First-principles data

When HfZrO4 (P-4m2) is calculated with AM05, the volume is 11.0 Å^3/atom.
We ran PBE+D3 on ordered Mg0.5Zn0.5SnO3 (R3) ((0001) biaxial strain, ε = +3.6%) and found that its volume is 12.4 Å^3/atom.
We ran CHGNet 0.3.0 (machine-learned potential) on TiNbN2 (P4/mmm) (+1.6% biaxial strain in the (110) plane) and found that its volume is 10.5 Å^3/atom.
We ran DFT (PBE) on WCrGe2Si2 (Amm2) ((001) biaxial strain, ε = +2%) and found that its volume is 14.3 Å^3/atom.
We ran DFT-LDA on Ga5AlN6 (P31m) ((0001) biaxial strain, ε = +1.5%) and found that its volume is 11.5 Å^3/atom.
We ran DFT (PBEsol) on LiLaIn6 (P4/mmm) (+2% axial strain in the [110] direction) (remark: doubtful: the k-mesh, or the interpolation on it, may be too coarse) and found that its volume is 24.3 Å^3/atom.
When PtNi6 (C2/m) (ferromagnetically ordered) is calculated with DFT (PBEsol), the volume is 11.2 Å^3/atom.
When Sc2O3 (R3m) is calculated with r2SCAN meta-GGA, the volume is 12.2 Å^3/atom. In the lab, Sc2O3 (Ia-3) shows a volume of 11.89 Å³/atom (296 K, diffraction).
We ran DFT (PBEsol) on SrTiO3 (Amm2) and found that its volume is 11.8 Å^3/atom. As measured, SrTiO3 (Pm-3m) has a volume of 11.91 Å³/atom (diffraction).
We ran DFT (PBE) on OsRuAs4 (P2/m) (-0.75% axial strain in the [001] direction) and found that its volume is 17.2 Å^3/atom.
We ran DFT (PBE) on L12 NbRh3 and found that its volume is 14.7 Å^3/atom. In experiments on it, the volume is 14.43 Å³/atom (diffraction).
When Au (Fm-3m) is calculated with DFT (PBEsol), the volume is 17.0 Å^3/atom. Measurements on it find a volume of 16.96 Å³/atom (diffraction).
We ran GFN1-xTB (tight binding) on AlB4N4P (Cm) (under 5 GPa pressure) and found that its volume is 9.8 Å^3/atom.
We ran CHGNet 0.3.0 (machine-learned potential) on SrSc2HfO6 (Imm2) (under 4 GPa pressure) and found that its volume is 12.6 Å^3/atom.
We ran DFT-LDA on ordered Sn0.25Si0.75O2 (P3m1) and found that its volume is 19.2 Å^3/atom.
We ran CHGNet 0.3.0 (machine-learned potential) on ordered ZrGe0.5Si0.5O4 (I-4) and found that its volume is 10.5 Å^3/atom.